rSCAN run on orthorhombic elemental phosphorus in Cmce finished: computed energy gap = 0.0 eV; vs measured: band gap 0.33 eV (black phosphorus (orthorhombic), 4.4 K, scanning tunneling spectroscopy)
HSE06@PBE run on Mo4SeS3Te4, nanosheet finished: computed largest E_g near the Fermi energy = 1.796 eV, computed energy separation between the highest filled and lowest empty states = 1.796 eV
r2SCAN run on GeSiO4 in C2221, neutral Si vacancy, 24-atom cell finished: net magnetic moment of the simulation cell (spin only) = 4 μB
PBE0@PBE run on orthorhombic ordered ZnS0.5Se0.5(0 1 0) surface in Pmc2_1, slab thickness = 13.4 Å finished: ionization energy = 6.7 eV
PBEsol run on monoclinic ordered Cd0.2Zn0.8Se in Cm, P incorporated on the Se sublattice (site 5 of 5), site fraction 1/15 (remark: doubtful: the moment doesn't fit the electron count, so bands are partly filled on this k-mesh) finished: net magnetic moment of the simulation cell (spin only) = 0.556 μB, maximum atom-resolved spin moment = 0.100 μB
PBE+D3(BJ) run on bulk Janus 2H-MoSSe, P incorporated on the S sublattice, +1.5% (0001) epitaxial strain, dopant fraction 1/8 finished: energy of substitution = 1.6 eV
PBEsol run on monoclinic PtNiGeSi in P2_1/m finished: atomic volume = 14 Å3/atom
PW91 run on trigonal zirconium(IV) telluride in P-3m1, nanosheet, 1L nanosheet finished: density of electronic states g(E) within roughly 0.2 eV on either side of the Fermi level = 0.329 states/eV per atom
PBE+D3(BJ) run on HfSeS in Cm, Sb substituting for Se (site 1 of 2), 16.7% Sb finished: computed energy separation between the highest filled and lowest empty states = 0.000 eV
PBEsol run on monoclinic ordered NbAs0.375P0.625 in Cm, neutral As self-interstitial, 32-atom cell, chemical potentials of the pure elements finished: energy of formation = 4.0 eV
HSE06@PBE run on SnSiO4 in Pmn21, (100) surface, 5.9 Å film finished: E_vac − E_CBM = 5.8 eV
PBEsol run on In4AlP2As3 in I-4m2 finished: a = 4.186 Å, c = 29.55 Å, density = 4.956 g/cc, mean distance to the closest neighbouring atom = 2.537 Å, shortest interatomic distance d_min = 2.481 Å
LDA run on rhombohedral Li2HfMoO6 in R3, Nb incorporated on the Mo sublattice, site fraction 1/4 (remark: doubtful: it includes the strain energy of another functional's geometry) finished: energy of substitution = -0.3 eV
PET-MAD-S 1.6 (machine-learned potential) run on D019 Mg0.25Cd0.75, In incorporated on the Cd sublattice, site fraction 1/18 (remark: doubtful: it relaxed to a cell whose proportions differ from the given one's by over 8%) finished: energy of substitution = 0.1 eV
PBE run on monoclinic AlIn5P3As3 in Cm finished: formation enthalpy = -0.3 eV/atom
r2SCAN run on KRb2Bi in F-43m (remark: doubtful) finished: hole effective mass (harmonic mean over directions) = 0.919 m_e